LiCdZnInTe4 (space group I-4, No. 82) | DFT (r2SCAN) | ρ_calc: 5.18 g cm⁻³ | decomposition energy ΔEd (compound minus competing phases): 3 meV/atom | atomisation energy per atom: 2.62 eV per atom
PdPS (space group Pbcn) | HSE06+D3 | ΔEf: -0.56 eV per atom
TlBaPbBiAsF5 (space group P3m1, No. 156) | rev-vdW-DF2 | ρ_calc: 6.76 g cm⁻³ | decomposition energy ΔEd (compound minus competing phases): 64 meV/atom
calcium tungsten rhenium oxide (Ca2WRe2O12) (space group C2/c, No. 15) | DFT (r2SCAN) | ρ_calc: 5.65 g cm⁻³ | decomposition energy ΔEd (compound minus competing phases): 27 meV/atom | atomisation energy per atom: 5.99 eV per atom
Lu-Rh-Au compound Lu5RhAu9 (space group I4mm, No. 107) | DFT (r2SCAN) | bulk modulus: 122 GPa
molybdenum oxide (MoO3) (space group Ama2, No. 40) | hybrid DFT (HSE06) | calculated smallest direct gap: 4.58 eV | calculated band gap with SOC: 3.49 eV [lab value: MoO3 (orthorhombic alpha-MoO3, Pnma): smallest direct gap = 3.2 eV (nanostructure, diffuse reflectance spectroscopy); MoO3 (α): band gap = 3.0 eV (approximate, reported values vary from 2.7 to 3.2 eV)]
ordered La2Gd2Cu2Zr0.5Ti0.5O10 (space group P-1, No. 2) | r²SCAN+U | calculated energy gap: 1.54 eV
Mg-Ta-Au compound Mg3Ta5Au4 (space group P4/mmm, No. 123) | DFT (PBEsol) | ρ_calc: 13.93 g cm⁻³ | decomposition energy ΔEd (compound minus competing phases): 41 meV/atom | DOS at the Fermi level: 0.64 per eV per atom
thallium nickel oxide (Tl2Ni2O7) (space group Fd-3m, No. 227), temperature: 900 | scattering in proportion to the density of states in r²SCAN+U with spin-orbit coupling | Seebeck coefficient S at 900 K and zero doping for a scattering rate proportional to the density of states: 105 μV/K
hafnium oxide (HfO2) (space group P4_2/nmc, No. 137) | DFT (PBEsol) | calculated energy gap: 4.57 eV [lab value: HfO2 (amorphous): band gap = 5.7 eV (electron energy loss spectroscopy)]
barium cobalt rhenium oxide (Ba2CoReO6) (space group Fm-3m, No. 225) | DFT (r2SCAN) | volume per atom: 13.1 Å^3/atom
zinc tin arsenide (ZnSnAs2) (space group P-42c, No. 112), (001) slab | r²SCAN+rVV10 | E_surf: 0.92 J/m²
BeScAlTiO6 (space group Pna2_1, No. 33) | DFT (r2SCAN) | ΔEf: -3.31 eV per atom
tetragonal PbTiO3 | r²SCAN+U | G: 43 GPa | elastic modulus: 108 GPa [lab value: Young's modulus = 81 GPa (298 K)]
Re4Os2Ir (space group P21/m) | DFT (r2SCAN) | volume per atom: 14.4 Å^3/atom
B2 PdZn (space group Pm-3m, No. 221) | DFT (r2SCAN) | magnetization M: 0.00 μ_B/atom
CsRb2GaOS2 (space group P2_1/c, No. 14) | DFT (r2SCAN) | ρ_calc: 3.75 g cm⁻³ | decomposition energy ΔEd (compound minus competing phases): -3 meV/atom | atomisation energy per atom: 3.47 eV per atom
Sm2O2Te (space group I4/mmm) | HSE06 with spin-orbit coupling where it matters, over all directions (remark: without spin-orbit coupling) | electron band mass: 2.46 m_e
ReO3F (space group P2/c, No. 13) | r²SCAN+rVV10 | G: 13 GPa | elastic modulus: 32 GPa
BeSi2B2 (space group I-42d, No. 122) | DFT (r2SCAN) | ρ_calc: 2.71 g cm⁻³ | decomposition energy ΔEd (compound minus competing phases): 64 meV/atom | atomisation energy per atom: 5.10 eV per atom
cobalt iron rhodium oxide (CoFe3Rh8O16) (space group Cm, No. 8) | r²SCAN+U | bulk modulus: 197 GPa
nickel chromium oxide (NiCr2O7) (space group I4_1/a, No. 88), (100) slab | r²SCAN+U | E_surf: 0.16 J/m²
BiNbO2(SeO3)2 (space group Aem2, No. 39) | r²SCAN+rVV10 | ρ_calc: 5.92 g cm⁻³ | decomposition energy ΔEd (compound minus competing phases): 8 meV/atom | atomisation energy per atom: 4.72 eV per atom
ordered MgIn2GeAs0.5P3.5 (space group Cm, No. 8) | an optimally tuned hybrid (PBE-based) | tuned SR EXX fraction: 23.7 % | position variance ⟨r²⟩ − ⟨r⟩² of the tuning Wannier function: 3.31 Å²